Simulation summary

Sr$_4$SbAsO [I4mm, No. 107] | r2SCAN+rVV10 | volume: 28.9 Å³ per atom
Rb$_3$Rh$_2$Br$_9$ [P6$_3$/mmc, No. 194] | r2SCAN+rVV10 | volume: 30.0 Å³ per atom
EuZn$_2$As$_2$ [P-3m1, No. 164] | DFT-r2SCAN | volume: 21.6 Å³ per atom
tetragonal AgTmTe2 [P-42_1m] | r2SCAN+rVV10 | volume: 28.3 Å³ per atom
BaLa2NiO5 [Immm] | r2SCAN+U | volume: 15.5 Å³ per atom
scandium oxyorthosilicate (Sc$_2$SiO$_5$) [I4$_1$/amd, No. 141] | DFT-r2SCAN | volume: 12.4 Å³ per atom
Ba$_2$CoRuO$_6$ [C2/m, No. 12] | r2SCAN+U | volume: 13.3 Å³ per atom
Sr$_2$Ir$_3$O$_8$ [C2/m, No. 12] | DFT-r2SCAN | volume: 14.0 Å³ per atom
BaCu$_2$F$_8$ [C2, No. 5] | DFT-r2SCAN | volume: 15.0 Å³ per atom
strontium thioaluminate (SrAl$_2$S$_4$) [Cccm, No. 66] | DFT-r2SCAN | volume: 23.7 Å³ per atom
TlCdBr$_3$ [Pnma, No. 62] | r2SCAN+rVV10 | volume: 29.4 Å³ per atom [observed: volume = 29.86 Å³/atom (diffraction)]
Ba3CaSb2O9 [C2/c] | DFT-r2SCAN | volume: 15.6 Å³ per atom [observed: volume = 15.42 Å³/atom (298 K, diffraction)]
ScIn2S4 [Imma] | DFT-r2SCAN | volume: 23.3 Å³ per atom
Li$_5$Pt$_2$H$_9$ [I4/mcm, No. 140] | DFT-r2SCAN | volume: 9.1 Å³ per atom
hexagonal bismuth phosphate [P3$_1$21, No. 152] | DFT-r2SCAN | volume: 15.3 Å³ per atom [observed: volume = 15.08 Å³/atom (diffraction)]
SrMn$_4$O$_8$ [C2/m, No. 12] | r2SCAN+U | volume: 13.9 Å³ per atom
Bi$_7$O$_5$F$_{11}$ [C2, No. 5] | DFT-r2SCAN | volume: 14.9 Å³ per atom [observed: volume = 14.85 Å³/atom (293 K, diffraction)]
TiSnO$_4$ [Cm, No. 8] | DFT-r2SCAN | volume: 11.3 Å³ per atom
neodymium gallium borate (NdGa$_3$(BO$_3$)$_4$) [R32, No. 155] | DFT-r2SCAN | volume: 9.8 Å³ per atom [observed: volume = 9.77 Å³/atom (diffraction)]
orthorhombic silver thiocyanate | DFT-r2SCAN | volume: 20.2 Å³ per atom [observed: volume = 20.16 Å³/atom (diffraction)]
VP2S6 [P1] | r2SCAN+rVV10 | volume: 21.2 Å³ per atom
calcium pyrotantalate (Ca$_2$Ta$_2$O$_7$) [C2/m, No. 12] | DFT-r2SCAN | volume: 16.0 Å³ per atom [observed: Ca2Ta2O7 (Fd-3m): volume = 12.67 Å³/atom (diffraction)]
monocalcium phosphate (CaH$_4$P$_2$O$_8$) [P-1, No. 2] | DFT-r2SCAN | volume: 10.0 Å³ per atom [observed: volume = 10.05 Å³/atom (diffraction)]
benitoite-type KMgP$_3$O$_9$ | DFT-r2SCAN | volume: 13.3 Å³ per atom [observed: volume = 13.19 Å³/atom (diffraction)]